## C₃₂H₃₀O₈S₂ [#2]
r²SCAN+rVV10 results
volume: 9.3 Å3/atom
experiment: volume 9.78 Å³/atom (100 K, diffraction)

## BiY₆Sb₃As₂ [#12]
r²SCAN+rVV10 results
volume: 28.1 Å3/atom

## SnSb₃As [#9]
r²SCAN+rVV10 results
volume: 31.0 Å3/atom

## BaAg5Cd [I-4m2]
r2SCAN results
volume: 21.8 Å3/atom

## MnAg₂RbBr₆ [#1]
r²SCAN+U+rVV10 results
volume: 29.7 Å3/atom

## Rh₃Zr₂Hf₃ [#71]
r2SCAN results
volume: 18.4 Å3/atom

## Au₄Y₃La₃ [#38]
r2SCAN results
volume: 27.5 Å3/atom

## AuIr₄La₂Sb₃ [#115]
r2SCAN results
volume: 21.4 Å3/atom

## La4Si7 [C2/m]
r2SCAN results
volume: 23.3 Å3/atom

## Cu₄Pt₄Ni₅ [#87]
r2SCAN results
volume: 12.4 Å3/atom

## PdRh₂Hf₃ [#65]
r2SCAN results
volume: 17.5 Å3/atom

## Zr2MnIr [P4/mmm]
r2SCAN results
volume: 17.9 Å3/atom